DFT results

WC gives Ru5NiGe3Si3 (Imm2) (remark: doubtful: it includes the strain energy of another functional's geometry) an energy of formation of -0.4 eV/atom.

GGA-PBEsol gives orthorhombic VZrH3 (Cmcm) (remark: doubtful: it includes the strain energy of another functional's geometry) an energy of formation of -0.3 eV/atom.

GGA-PBE gives orthorhombic CrLuO3 (remark: not the ground state; doubtful) an energy of formation of -2.7 eV/atom.

GGA-PBE predicts that orthorhombic Mo3V2Ge2Si (Ibam) has an energy of formation of -0.3 eV/atom.

DFT-LDA gives rhombohedral AlGa5N6 (R3) (remark: doubtful: it includes the strain energy of another functional's geometry) an energy of formation of -0.9 eV/atom.

vdW-DF predicts that Ag2VNbO6 (Fm-3m) (remark: doubtful: it includes the strain energy of another functional's geometry) has an energy of formation of -1.9 eV/atom.

GGA-PBE predicts that tetragonal SnCs2Cl6 (I4/mmm) has an energy of formation of -1.6 eV/atom.

GGA-PBE predicts that rhombohedral V2InTlO6 (R-3) (R-3 ordering, 100% unlike pairs) has an energy of formation of -1.6 eV/atom.

GGA-PBEsol predicts that rhombohedral Ag6YEr (R-3m) has an energy of formation of -0.2 eV/atom.

SevenNet-l3i5 (machine-learned potential) predicts that CrFeNi2 (Pmmm) has an energy of formation of -0.1 eV/atom.

revPBE gives monoclinic W2NbTa (C2/m) (C2/m ordering, 44% unlike pairs) (remark: doubtful: it includes the strain energy of another functional's geometry) an energy of formation of 0.0 eV/atom.

Experiment gives VN (Fm-3m) a formation enthalpy of -52 kcal/mol (298 K). r²SCAN predicts that cubic VN has an energy of formation of -1.2 eV/atom.

PBE+D2 predicts that monoclinic Al2GaIn3N6 (Cm) (remark: doubtful: it includes the strain energy of another functional's geometry) has an energy of formation of -0.5 eV/atom.

Measurements on TaYO4 (M' monoclinic, P2/c) find a formation enthalpy of -2067 kJ/mol (powder, 298 K, oxide melt solution calorimetry with literature oxide enthalpies). r²SCAN gives tetragonal TaYO4 (P-4m2) an energy of formation of -3.4 eV/atom.

revPBE+D3(BJ) gives In2TeSe (R3m) an energy of formation of -0.3 eV/atom.

PBE+D3(BJ) predicts that WNbS3Se (P3m1) has an energy of formation of -1.0 eV/atom.

r²SCAN predicts that monoclinic ZrCrAgTe4 (P2/m) (remark: doubtful: it includes the strain energy of another functional's geometry) has an energy of formation of -0.6 eV/atom.

As measured, CuTi (P4/nmm) has a formation enthalpy of -22.25 kJ/mol, or -0.1153 eV/atom (calorimetry). GGA-PBE gives B2 CuTi (initialized in the P4/mmm phase) an energy of formation of -0.1 eV/atom.

As measured, GeO2 (P3221) has a formation enthalpy of -558.35 kJ/mol (hexagonal, 298 K). GGA-PBEsol predicts that alpha-quartz GeO2 (P3221) has an energy of formation of -1.6 eV/atom.

Measurements on WO3 (P21/c) find a formation enthalpy of -200.84 kcal/mol (298 K, yellow form). DFT-LDA gives WO3 (P-421m) an energy of formation of -2.5 eV/atom.

BLYP predicts that tetragonal Cd2Ni3Co3N2 (P-4m2) (remark: doubtful: it includes the strain energy of another functional's geometry) has an energy of formation of 0.0 eV/atom.

PBE+D3 predicts that rhombohedral BiSbS3 (R3m) (remark: doubtful: it includes the strain energy of another functional's geometry) has an energy of formation of -0.4 eV/atom.

MACE-MPA-0 (machine-learned potential) gives Pb2ZrHfO6 (Pmm2) an energy of formation of -2.7 eV/atom.

SevenNet-0 (machine-learned potential) gives orthorhombic Ni5MnFe2 (Pmmm) an energy of formation of 0.0 eV/atom.

GGA-PBEsol gives monoclinic Sn3HfO8 (Cm) an energy of formation of -2.1 eV/atom.

GGA-PBE predicts that orthorhombic SnPbTi2O6 (Pmm2) has an energy of formation of -1.7 eV/atom.

GGA-PBE predicts that Ga5AlAs3Sb3 (P3m1) has an energy of formation of -0.2 eV/atom.

PET-MAD-S 1.6 (machine-learned potential) gives hexagonal Pt10CaSr (P6/mmm) an energy of formation of -0.6 eV/atom.

GGA-PBE gives monoclinic SnGe2Se3 (C2/m) an energy of formation of -0.3 eV/atom.

GGA-PBEsol gives tetragonal BiSnSbSe4 (I-4m2) an energy of formation of -0.3 eV/atom.

GGA-PBEsol gives InAlSn4N2 (P-6m2) an energy of formation of 0.3 eV/atom.

PET-OMat-S (machine-learned potential) gives Li2FeCl4 (Cmmm) an energy of formation of -1.5 eV/atom.